At the r²SCAN+rVV10 level, ArSe<sub>2</sub> (P2<sub>1</sub>) shows a mean atomic volume of 30.8 Å^3/atom. At the r²SCAN+U level, RbAgNiF6 (F-43m) shows a mean atomic volume of 14.9 Å^3/atom. According to DFT (r2SCAN), MnFe<sub>2</sub>Pd (P4/mmm) has a mean atomic volume of 13.5 Å^3/atom. According to DFT (r2SCAN), Ti3MoN5 (Cm) has a mean atomic volume of 10.3 Å^3/atom. According to DFT (r2SCAN), Sc2HfSi (I-4) has a mean atomic volume of 20.7 Å^3/atom. At the DFT (r2SCAN) level, α-cristobalite SiO<sub>2</sub> (P4<sub>1</sub>2<sub>1</sub>2) shows a mean atomic volume of 14.3 Å^3/atom. In experiments on SiO2 (P41212), the volume is 14.36 Å³/atom (301 K, diffraction). According to HSEsol, Cs<sub>2</sub>SnGeCl<sub>6</sub> (Fm-3m) has a mean atomic volume of 30.9 Å^3/atom. At the r²SCAN+U level, Ti<sub>3</sub>O<sub>5</sub> (Cmc2<sub>1</sub>) shows a mean atomic volume of 11.8 Å^3/atom. Experiment gives Ti3O5 (Cmcm) a volume of 10.77 Å³/atom (diffraction). According to DFT (r2SCAN), Bi<sub>2</sub>CdO<sub>6</sub> (Pnnm) has a mean atomic volume of 13.9 Å^3/atom. In the lab, Bi2CdO6 (P321) shows a volume of 13.93 Å³/atom (diffraction). According to DFT (r2SCAN), barium lanthanum gallium sulfide (Ba₂LaGaS₅) (Pbcm) has a mean atomic volume of 26.0 Å^3/atom. According to DFT (r2SCAN), ScCrSi (P4/nmm) has a mean atomic volume of 17.1 Å^3/atom. At the DFT (r2SCAN) level, MgAl<sub>2</sub>TiO<sub>6</sub> (P6<sub>3</sub>mc) shows a mean atomic volume of 9.9 Å^3/atom. According to r²SCAN+rVV10, RuCd<sub>3</sub>Sn (R-3m) has a mean atomic volume of 23.5 Å^3/atom. According to DFT (r2SCAN), K<sub>2</sub>Ba<sub>3</sub>Ta<sub>2</sub>Re<sub>2</sub>O<sub>13</sub> (Cmcm) has a mean atomic volume of 13.8 Å^3/atom. At the DFT (r2SCAN) level, Co<sub>6</sub>GaGe (P-6m2) shows a mean atomic volume of 11.4 Å^3/atom. At the DFT (r2SCAN) level, V<sub>6</sub>SnSb (Pm-3) shows a mean atomic volume of 14.9 Å^3/atom. At the DFT (r2SCAN) level, Sr<sub>2</sub>HfZn (P4/mmm) shows a mean atomic volume of 38.6 Å^3/atom. At the DFT (r2SCAN) level, MgHfO<sub>3</sub> (R3c) shows a mean atomic volume of 11.4 Å^3/atom. At the DFT (r2SCAN) level, CoNi<sub>6</sub>Ga (P4/mmm) shows a mean atomic volume of 10.9 Å^3/atom. According to r²SCAN+rVV10, zinc chromium telluride (ZnCrTe₂) (I-42d) has a mean atomic volume of 29.1 Å^3/atom. According to DFT (r2SCAN), Sn<sub>3</sub>Ge<sub>2</sub> (I4<sub>1</sub>/amd) has a mean atomic volume of 30.1 Å^3/atom. According to DFT (r2SCAN), K<sub>2</sub>Gd<sub>3</sub>YCl<sub>8</sub> (P-1) has a mean atomic volume of 26.9 Å^3/atom. At the r²SCAN+rVV10 level, GeMoSe<sub>5</sub> (P-1) shows a mean atomic volume of 26.3 Å^3/atom. At the r²SCAN+rVV10 level, Al<sub>3</sub>CO<sub>2</sub> (P3) (spin-restricted) shows a mean atomic volume of 10.3 Å^3/atom.